First-principles data

Formula; Symmetry; Case; Method; Remark; Result; expt.
GaNi2As; Pmn2_1, no. 31; -; r²SCAN; -; enthalpy of formation -0.33 eV atom⁻¹; -
Co2PdSi6(10-11) surface; P-3m1, no. 164; 9.3 Å slab; LDA; -; E_vac − EF 5.25 eV; -
Heusler AlRu2Nb; -; neutral niobium-on-ruthenium antisite (Nb_{Ru}), 32-atom simulation cell, with respect to the elemental phases; PET-MAD-S 1.6 (machine-learned potential); -; formation energy 2.36 eV; -
calcium nitride hydride (Ca2NH); P-3m1, no. 164; (10-10) surface, 15.0 Å slab; LDA; doubtful: it includes the strain energy of another functional's geometry; E_surf 0.96 J/m2; -
InGa2SbBi2; P3m1; neutral Bi-on-In antisite, 24-atom cell, from the pure elements; LDA; doubtful: it includes the strain energy of another functional's geometry; formation energy 0.94 eV; -
2H-tungsten diselenide; P6_3/mmc, no. 194; -; PBE+D3(BJ); -; "length of lattice vector a 3.278 Å; cell parameter along the c axis 12.79 Å"; a = 3.28 Å
alpha-lithium gallate; -; -; PBEsol; -; "length of lattice vector a 2.916 Å; cell parameter along the c axis 14.43 Å; mass per unit volume 5.094 g/cm3; average distance from each atom to its closest neighbor 2.038 Å; mean Ga–neighbor distance (6 nearest neighbors) 2.004 Å"; "a = 2.911, c = 14.47 Å (α, trigonal); LiGaO2 (orthorhombic, class 2mm, Pna21): density 4.19 g/cm³"
ordered In0.75Al0.25P(11-20) surface; P3m1, no. 156; 6.1 Å slab; PBEsol; -; ionization potential (IP) 5.56 eV; -
CuAgTi2(110) surface; P4mm, no. 99; 4.5 Å slab; PBEsol; -; E_surf 1.86 J/m2; -
WTaHf2C3; R3m, no. 160; substitutional scandium impurity at the tantalum site (Sc_{Ta}), on 1 of 4 sublattice sites; r²SCAN; -; electronic DOS in a window of about ±0.4 eV centered on the Fermi energy 0.377 states/eV per atom; -
CoAs; Pnma; (010) surface, 3.5 Å film; PBE; -; net magnetic moment μ 0.01 μ_B/atom; -
ordered Sn0.5Ge0.25Si0.25(11-20) surface; R3m, no. 160; film thickness: 8.6 Å, termination: H; PBEsol; -; E_vac − E_CBM 3.57 eV; -
SnTiS4; P2/m, no. 10; neutral missing tin atom (V_{Sn}), cell size N_atoms = 24; PBE+D3(BJ); doubtful: the cell, or its vacuum, may be too small for this result; electronic DOS in a window of about ±0.4 eV centered on the Fermi energy 0.193 states/eV per atom; -
ordered NiSe0.5S0.5(11-20) surface; P-6m2, no. 187; 7.1 Å slab; PBE; -; computed electronic band gap 0.00 eV; -
AgAl6; R-3; (11-20) surface, 7.5 Å film; EAM (force field); -; E_surf 1.10 J/m2; -
MnCoLiO4; Imma, no. 74; -; PBE; -; maximum spin magnetic moment on a single atom 2.479 μB; -
indium monotelluride (InTe); P-6m2, no. 187; freestanding sheet, 3 layers thick; HSE06+D3(BJ); -; computed minimum vertical band gap 1.372 eV; InTe (P63/mmc): band gap 2.1 eV (film, 1 layer, scanning tunnelling spectroscopy)
ZnSn3O4; Pmm2, no. 25; substitutional chlorine impurity at the oxygen site (Cl_{O}) (next to 2 Zn), on 1 of 16 sublattice sites; PBE+D3(BJ); doubtful; "total magnetic moment per cell 0.108 μB; maximum spin magnetic moment on a single atom 0.003 μB"; -
MoW2S3Se3; Cm, no. 8; freestanding sheet, thickness 1 layer; rev-vdW-DF2; doubtful; me* 0.53 m₀; -
Si2CGe; P-4m2, no. 115; substitutional antimony impurity at the germanium site (Sb_{Ge}), on 1 of 8 sublattice sites; PBE; -; "length of lattice vector a 3.500 Å; cell parameter along the c axis 5.131 Å; ⟨d⟩ from the doped site to its 4 NNs 2.494 Å; ΔV_atom/V_atom 1.849 %"; -
GaIn3GeTe5; C2, no. 5; substitutional arsenic impurity at the tellurium site (As_{Te}) (site 5 of 5), on 1 of 15 sublattice sites; rev-vdW-DF2; -; electronic DOS in a window of about ±0.4 eV centered on the Fermi energy 0.390 states/eV per atom; -
FeSr2H6(111) surface; Fm-3m, no. 225; 12.9 Å slab; PBEsol; doubtful; E_vac − E_CBM 1.19 eV; -
C54 TiSi2; Fddd; neutral Ti vacancy, 36-atom cell; PBE; -; electronic DOS in a window of about ±0.4 eV centered on the Fermi energy 0.410 states/eV per atom; -
Nb2CuLi5S8; P1, no. 1; closely spaced dopants; MACE-MPA-0 (machine-learned potential); -; defect–defect interaction energy (negative if attractive) 0.002 eV; -
ordered Ge0.5Si0.5O2(110) surface; C222_1, no. 20; 15.2 Å slab; PBE0@PBE; -; ionization potential (IP) 10.04 eV; -
monoclinic trinickel tetraselenide; -; substitutional chlorine impurity at the selenium site (Cl_{Se}) (4-fold site), on 1 of 16 sublattice sites; r²SCAN; -; substitutional energy -0.24 eV; -
Bi3Sr(111) surface; Pm-3m, no. 221; 5.8 Å slab; vdW-DF-cx; -; E_vac − EF 3.45 eV; -
elpasolite K2LiAlF6; Fm-3m; -; PBE; -; "length of lattice vector a 7.976 Å; mass per unit volume 2.960 g/cm3; average distance from each atom to its closest neighbor 2.071 Å; mean K–neighbor distance (12 nearest neighbors) 2.824 Å"; "a = 7.865 Å (cubic elpasolite, high-pressure form); K2LiAlF6 (high-temperature form, P3m1): density 2.998 g/cm³ (single crystal, X-ray density, X-ray diffraction)"
Cr2WSi6; C222, no. 21; -; PBEsol; -; bulk modulus 217 GPa; -
potassium hydride (KH); Fm-3m, no. 225; -; PBEsol; -; cell volume per atom 22.0 Å^3/atom; volume 23.15 Å³/atom (diffraction)
ordered CdS0.5Se0.5; P3m1, no. 156; neutral missing cadmium atom (V_{Cd}) (next to 4 S), 32-atom simulation cell, with respect to the elemental phases; SevenNet-l3i5 (machine-learned potential); -; formation energy 3.10 eV; -
In2SeS; P63mc; sheet, 1 layer; PBE+D3(BJ); doubtful; ionization potential (IP) 6.09 eV; -